Simulation summary

rhombohedral Co7 Ge3 Si3 Ti4 (space group R3m) | GGA-PBEsol | volume 12 Å³ per atom
orthorhombic Mo1 Se8 Ta2 W1 (space group Pmm2), +3.6% biaxial strain parallel to (010) | r2SCAN+rVV10 | energy relative to the unstrained cell 33.50 meV/atom | mean in-plane stress, positive in tension 6.829 GPa
willemite-II silicon nitride | BLYP | volume 10 Å³ per atom [expt.: Si3N4 (P63/m): volume = 10.39 Å³/atom (150 K, diffraction)]
tetragonal Co6 Ta1 Ti1 (space group P4/mmm), [100] axis strained by +3.6%, remaining dimensions unchanged | GGA-PBEsol | density of states within about 0.2 eV of the Fermi level 1.127 states/eV per atom
wurtzite indium(III) antimonide | PET-MAD-S 1.6 (machine-learned potential) | lowest optical phonon at the zone centre (negative if imaginary) 34.40 cm⁻¹
monoclinic Ag4 Br5 Na1 (space group C2/m), +0.8% biaxial strain parallel to (001) | GGA-PBE | longest distance from Ag to its first shell of neighbours 2.965 Å | strain normal to the (001) plane -0.929 %
orthorhombic Cs2 Hg1 S2 (space group Pbam) | GGA-PBEsol | hole mass (harmonic mean over directions) 2.921 m_e
monoclinic H$_{3}$TeCCl$_{3}$ (space group P2$_{1}$/c), [010] axis strained by +2%, remaining dimensions unchanged | rev-vdW-DF2 | energy relative to the unstrained cell 0.043 meV/atom | uniaxial stress, positive in tension 0.262 GPa
tetragonal Al1 Ni2 Ti1 V1 (space group P4$_{2}$/mnm) | GGA-PBE | lattice constant a 6.566 Å | lattice constant c 6.202 Å
orthorhombic tridymite (silicon dioxide) (space group C222$_{1}$), +1% biaxial strain parallel to (001) | GGA-PBE | mean electron mass 0.55 electron masses [expt.: SiO2 (amorphous): electron mass = 0.5 m_e (film, tunnelling effective mass, thermally grown thin oxide, Fowler-Nordheim tunnelling)]
hexagonal As2 Ba1 (space group P6/mmm), with the lattice vectors of BaSi$_{2}$ | DFT-LDA | density of states within about 0.2 eV of the Fermi level 0.303 states/eV per atom
cubic barium titanium oxide | HSE | calculated smallest direct gap 3.171 eV [expt.: band gap = 3.41 eV (thermal gap from high-temperature equilibrium conductivity (above 600 C), conductivity minimum vs PO2)]